Simulation summary

DFT-PBEsol run on delta′-dititanium nitride finished: lattice constant a = 4.107 angstrom, length of lattice vector c = 8.775 angstrom, calculated density = 4.926 g cm⁻³, avg. NN distance rNN = 2.030 angstrom, minimum atomic pair distance r_min = 2.030 angstrom; vs experiment: a = 4.14, c = 8.805 Å (δ', 298 K, nominal composition, outside single-phase range); Ti2N (P42/mnm): density 4.913 g/cm³ (X-ray density)
DFT-r2SCAN run on Si7C3Ge4 [R3m], neutral carbon vacancy defect (Vac_C) (site 2 of 3), 42-atom supercell (remark: doubtful) finished: DOS within ~0.4 eV of EF = 0.239 states/eV per atom
B3LYP run on CaCrO4 [I41/amd], (110) surface, 5.2 Å film (remark: doubtful) finished: computed band gap = 4.29 eV
DFT-PBE run on Na3HF2 [C2/m], (001) surface, 12.7 Å film finished: γ_surf = 0.36 J/m²
MACE-MPA-0+D3(BJ) (machine-learned potential) run on Y2InN3 [Immm], neutral In vacancy, 30-atom cell, from the pure elements finished: E_form = 3.44 eV
DFT (LDA) run on perovskite TiYO3(001) [Pnma], 10.4 Å thick finished: γ_surf = 1.55 J/m²
DFT-r2SCAN run on Li4PH [I41/a], (001) surface, 9.0 Å film finished: γ_surf = 0.73 J/m²
DFT-PBEsol run on Ca4AsSbO(100) [I4mm], 4.6 Å thick finished: γ_surf = 0.73 J/m²
rev-vdW-DF2 run on orthorhombic silver(II) fluoride, free-standing 2D crystal, 1 monolayer finished: DOS within ~0.2 eV of EF = 0.843 states/eV per atom
SevenNet-l3i5 (machine-learned potential) run on 9R-zinc sulfide(11-20) [R3m], 5.6 Å thick finished: γ_surf = 0.43 J/m²
PET-OMat-S+D3(BJ) (machine-learned potential) run on WSSe [P-3m1], free-standing 2D crystal, 1 monolayer finished: cleaving energy = 0.55 J/m²
DFT-PBEsol run on CuSn, (10-10) slab, approximately 7 Å thick finished: work function φ = 4.26 eV
PBE+D3(BJ) run on ordered In0.75Ga0.25Se0.75S0.25 [P3m1], -2% biaxial strain in the (0001) plane, indexed on the ordered cell finished: lattice constant a = 3.842 angstrom, length of lattice vector c = 16.66 angstrom
DFT (LDA) run on L12 FePd3 (remark: doubtful) finished: average vF = 2.645 10⁵ m/s
DFT-PBEsol run on Ta2HfC3 [I4/mmm], zirconium-on-hafnium substitution (Zr_Hf), 1-in-5 replacement finished: DOS within ~0.4 eV of EF = 0.291 states/eV per atom
DFT-PBEsol run on MnCs2S2 [Ibam], phosphorus-on-sulfur substitution (P_S), doped with 25% phosphorus finished: total magnetization of the cell = 9 μ_B, largest local spin magnetic moment μ_spin = 3.826 μ_B
DFT-PBEsol run on WMoN2 [Imm2], (100) surface, 7.2 Å film finished: DOS within ~0.2 eV of EF = 0.644 states/eV per atom
PET-MAD-S 1.6 (machine-learned potential) run on ZrHf5N6 [P-62m] finished: c44 = 155.8 GPa, νH = 0.177, polycrystalline longitudinal elastic wave velocity vl = 5.951 km/s, polycrystalline transverse sound velocity = 3.729 km/s, Debye temperature (elastic) = 540.1 K
DFT-PBEsol run on ordered BaZr0.5Ti0.5O3 [Fm-3m], neutral titanium vacancy defect (Vac_Ti), 40-atom supercell (remark: doubtful: the moment doesn't fit the electron count, so bands are partly filled on this k-mesh) finished: computed largest energy gap near the Fermi level = 1.848 eV, computed E_LUMO − E_HOMO = 0.000 eV; vs experiment: undoped BaZr0.5Ti0.5O3 (alloy, Pm-3m): band gap 3.3 eV (diffuse reflectance)
RPBE run on cubic zirconium carbide (remark: doubtful: it includes the strain energy of another functional's geometry) finished: formation energy = -0.92 eV atom⁻¹; vs experiment: formation enthalpy -45 kcal/mol, or -0.976 eV/atom (NaCl type)
DFT-r2SCAN run on PtCo2Si6(10-10) [P-3m1], 6.6 Å thick (remark: doubtful: it includes the strain energy of another functional's geometry) finished: γ_surf = 1.80 J/m²
DFT (LDA) run on BiSbSeTe2 [C2/m] finished: formation energy = -0.25 eV atom⁻¹
MACE-MPA-0 (machine-learned potential) run on ordered Si0.5Ge0.5 [R-3m], neutral germanium vacancy defect (Vac_Ge), supercell of 64 atoms, under germanium-rich conditions finished: E_form = 2.10 eV
vdW-DF2 run on Mo2TiWTe8 [Pm] (remark: doubtful: it includes the strain energy of another functional's geometry) finished: formation energy = 0.08 eV atom⁻¹